Compound	Symmetry	System	Theory	Remark	Result	observed
Zr2RuCo3	R-3m	-	MACE-MPA-0 (machine-learned potential)	without LO-TO splitting	top optical phonon 268 cm-1	-
Na2Pb2Se3	C2/m	-	r²SCAN	-	calculated band gap 1.45 eV	-
TaHfWMo	P4mm	-	r²SCAN	-	resistivity times mean free path, ρλ (in the basal plane) 5.262 10⁻¹⁶ Ω m²; resistivity times mean free path, ρλ (along c) 6.127 10⁻¹⁶ Ω m²	-
beta-CsSiH3	-	-	PET-OMAD-S (machine-learned potential)	-	lowest optical phonon at the zone centre (negative if imaginary) 34.35 cm⁻¹	-
B3 BeSe	-	under biaxial strain of -1.6% in the (110) plane	PBEsol	-	energy relative to the unstrained cell 5.403 meV/atom; mean in-plane stress, positive in tension -2.990 GPa	-
CuAl4InO8	R3m	lattice parameters set to CuAl4GaO8 values	PBEsol	-	lowest optical phonon at the zone centre (negative if imaginary) 89.92 cm⁻¹	-
La2NiAg	P4/mmm	-	HSE12s	-	calculated band gap 0.00 eV	-
GaAl3N3P	Amm2	-	r²SCAN	-	lowest optical phonon at the zone centre (negative if imaginary) 116.3 cm⁻¹	-
Zr3HfCN3	P4mm	-	AM05	-	density of states within about 0.2 eV of the Fermi level 0.315 states/eV per atom	-
NbTiMo2	F-43m	-	PET-OMAD-S (machine-learned potential)	-	volume 15.8 Å³/atom	-
SrAu2	Fd-3m	-	WC	doubtful: it includes the strain energy of another functional's geometry	energy of formation -0.60 eV/atom	-
Ba3V2O8	R-3m	-	r2SCAN+D3(BJ)-ATM+SOC	-	calculated band gap 4.19 eV	optical gap 3.57 eV (powder, diffuse reflectance edge)
BeCu2GeS4	I-42m	on the lattice of BeCu2SiS4	LDA	-	calculated band gap 0.45 eV	-
MgZnS2	R3m	-	r²SCAN	-	calculated band gap 3.04 eV	-
Kr	Pm-3n	pressure: 6 GPa	LDA	-	lowest optical phonon at the zone centre (negative if imaginary) 41.92 cm⁻¹	-
Cd3ZnS3Te	R3m	-	r2SCAN+rVV10	-	volume 25.6 Å³/atom	-
BaCdAsH	P4/nmm	-	PBEsol	-	mean electron mass 0.23 m_e	-
MnRuP4	P2/m	lattice parameters set to MnRuAs4 values	PBEsol	-	density of states within about 0.2 eV of the Fermi level 0.326 states/eV per atom; spin polarisation near the Fermi level -91.90 %; largest spin moment on one atom 1.192 μB	-
ZnSc4P4S	R3m	-	r2SCAN+SOC	-	volume 24.8 Å³/atom	-
AuBGeO4	I-4	-	AM05	-	calculated smallest direct gap 0.937 eV	-
PdSbAs	Pmn21	+1.6% biaxial strain in the (001) plane	optB88-vdW	-	density of states within about 0.2 eV of the Fermi level 0.444 states/eV per atom; energy relative to the unstrained cell 5.593 meV/atom; mean in-plane stress, positive in tension 2.457 GPa	-
Rb3KPo2	P-4m2	-	HLE17	-	calculated band gap 2.48 eV	-
rock-salt CaO	Fm-3m	+1.8% [110]/[001] shear strain	PBEsol	-	energy relative to the unstrained cell 1.060 meV/atom; shear stress 1.393 GPa	-
InGa3As2Sb2	R3m	-	PET-OMat-S (machine-learned potential)	-	volume 28.5 Å³/atom	-
SrPtSb2	Cmmm	-	PET-OMAD-S (machine-learned potential)	-	lowest optical phonon at the zone centre (negative if imaginary) 51.79 cm⁻¹	-
Ir5InAl4	P4/mmm	-	PBEsol	-	lowest optical phonon at the zone centre (negative if imaginary) 49.14 cm⁻¹; resistivity from phonons at 300 K (in the basal plane) 6.184 μΩ cm; resistivity from phonons at 300 K (along c) 8.412 μΩ cm; electron-phonon coupling constant λ 0.145; electrons' mean free path at 300 K 36.46 nm	-
Al4GaN5	Immm	-1.2% biaxial strain in the (001) plane	PET-OMAD-S+D3(BJ) (machine-learned potential)	-	energy relative to the unstrained cell 4.893 meV/atom; mean in-plane stress, positive in tension -8.030 GPa	-
Nb2VRh	P4/mmm	under biaxial strain of +1.5% in the (001) plane	PET-OMAD-S (machine-learned potential)	without LO-TO splitting	top optical phonon 266 cm-1	-
Hf2Ga	I4/mcm	-	HSE06	doubtful: it includes the strain energy of another functional's geometry	energy of formation -0.45 eV/atom	-
BeCdO2	I-42d	ε = +2% along [100], all other strain components zero	SCAN+rVV10	-	energy relative to the unstrained cell 3.032 meV/atom; uniaxial stress, positive in tension 5.062 GPa	-
TaV2Si6	C222	-	HSE06	-	density of states within about 0.2 eV of the Fermi level 0.329 states/eV per atom	-
Ba2MgF6	I4/mmm	-	PBEsol+D3	doubtful: it includes the strain energy of another functional's geometry	energy of formation -3.79 eV/atom	-